{"formula": "alpha-PbF₂", "sg": "Pnma", "xc": "r2SCAN+rVV10", "volume per atom [Å^3/atom]": 15.6, "measured": "volume 16.01 Å³/atom (diffraction)"}
{"formula": "Zr2NbCuZn2", "sg": "P4/mmm", "xc": "PBE", "volumetric mass density [g/cm^3]": 7.53, "energy above the convex hull of competing phases [meV/atom]": 96, "cohesive energy [eV atom⁻¹]": 4.31, "electronic DOS g(EF) [per eV per atom]": 0.82}